Crystal	Space group	Case	Method	Remark	Result	experimental value
TeO2	Fdd2	+2% biaxial strain in the (001) plane	PBE0	-	calculated band gap 4.91 eV	unstrained TeO2 (P43212): band gap = 3.69 eV (powder, 295 K, diffuse reflectance)
MgLu2SiO6	R-3	-	PET-OMat-S (machine-learned potential)	without LO-TO splitting	top optical phonon 737 cm-1	-
MnCoSi4	P4/mmm	-	MACE-MPA-0 (machine-learned potential)	-	elastic constant C44 103.8 GPa; Poisson's ratio (Hill average) 0.275; longitudinal speed of sound in a polycrystal 7.677 km/s; transverse speed of sound in a polycrystal 4.279 km/s; elastic Debye temperature 606.9 K	-
SrMg2PtPb	I4mm	-	HSE	without LO-TO splitting	top optical phonon 253 cm-1	-
In4NSbPAs	Cm	-0.75% uniaxial deformation along [010]	HISS+SOC	-	energy relative to the unstrained cell 0.414 meV/atom; uniaxial stress, positive in tension -0.671 GPa	-
Sn6S2Se3Te	P2/m	-	r²SCAN	-	density 5.841 g/cm³; mean distance to the nearest neighbour 2.968 Å; lattice constant a 7.335 Å; lattice constant b 4.249 Å; lattice constant c 10.41 Å; β of the conventional cell 90.31 °	-
Ba2TiSnO6	Fm-3m	-	TPSS	-	calculated smallest direct gap 3.019 eV	-
MgIn2GeN4	I-42m	-	GGA-PBEsol	-	elastic constant C13 122.4 GPa; elastic constant C33 175.7 GPa; elastic constant C44 100.1 GPa; Poisson's ratio (Hill average) 0.303; longitudinal speed of sound in a polycrystal 6.271 km/s; transverse speed of sound in a polycrystal 3.334 km/s	-
Pt3SO5	R3	-	DFT-LDA	-	calculated band gap 1.10 eV	-
ZrZn5	P2/m	-	HSE	-	density of states within about 0.4 eV of the Fermi level 0.323 states/eV per atom	-
MgInAlO4	R3m	-	mBJ	-	mean electron mass 0.42 m_e	-
In2NP	P3m1	under 1 GPa	GGA-PBEsol	without LO-TO splitting	top optical phonon 529 cm-1	-
Mg4ZnO5	R3m	-	GGA-PBEsol	-	hole mass (harmonic mean over directions) 1.016 m_e	-
LiTi2IO6	R3	-	HSE	-	volume 11.1 Å³/atom	-
AgCaScF6	P3	-	r²SCAN	-	bulk modulus 107 GPa	-
Sn2PbSi5	Cm	-	r²SCAN	-	energy of formation 0.19 eV/atom	-
Zr2CSb	P63/mmc	-	SevenNet-l3i5 (machine-learned potential)	-	volume 18.3 Å³/atom	-
Ba5SrZrO8	Immm	-	r²SCAN+D3(BJ)	-	hole mass (harmonic mean over directions) 0.974 m_e; highest zone-centre vibration of the computed cell 552.2 cm⁻¹; energy of mixing from Sr6ZrO8 and Ba6ZrO8 in the Fm-3m structure 12.49 meV/atom	-
Hf2ZrSe6	R-3	-	DFT-LDA	-	energy of formation -1.34 eV/atom	-
PtGa	P63/mmc	-	r²SCAN	doubtful	mean Fermi velocity 10.76 10⁵ m/s	-
K2HfF4Br2	C2/m	-	GGA-PBEsol	-	mean electron mass 0.50 m_e	-
IrCu2Al	F-43m	-	HSE	-	lowest optical phonon at the zone centre (negative if imaginary) 143.9 cm⁻¹	-
Cs2LiInF6	P-3m1	-	PET-MAD-S 1.6 (machine-learned potential)	-	bulk modulus 26 GPa	-
GeSbTe3	P21/m	under 0.5 GPa	r²SCAN+rVV10	-	volume 29.8 Å³/atom	-
TiIr4Al3	I4/mmm	-	HSE	doubtful: it relaxed to a cell whose proportions differ from the given one's by over 8%	volume 13.7 Å³/atom	-
Mg2In	Pmmn	-	DFT-LDA	-	density of states within about 0.2 eV of the Fermi level 0.343 states/eV per atom	-
Ni3Sn-type MoRh3	-	-	r²SCAN	-	density of states within about 0.4 eV of the Fermi level 0.783 states/eV per atom; highest zone-centre vibration of the computed cell 238.6 cm⁻¹	-
Ba2SrWO6	Fm-3m	on the lattice of Ba2CaWO6	r²SCAN	without LO-TO splitting	top optical phonon 916 cm-1	-
Ti4NbCo	P4/mmm	-	MACE-MPA-0 (machine-learned potential)	doubtful: it relaxed to a cell whose proportions differ from the given one's by over 8%; without LO-TO splitting	top optical phonon 262 cm-1	-
ordered Hg0.4Mg0.6S	R3m	-	HSEsol	-	calculated band gap 1.84 eV	-
Zn3Se2Te	Imm2	-	PET-MAD-S 1.6 (machine-learned potential)	-	shear modulus (Hill average) 27.70 GPa; Young's modulus (Hill average) 71.11 GPa; Poisson's ratio (Hill average) 0.283; longitudinal speed of sound in a polycrystal 4.109 km/s; transverse speed of sound in a polycrystal 2.259 km/s; elastic Debye temperature 257.9 K	-
Ni5PdCu2	I4/mmm	-	HSE	doubtful	volume 12.2 Å³/atom	-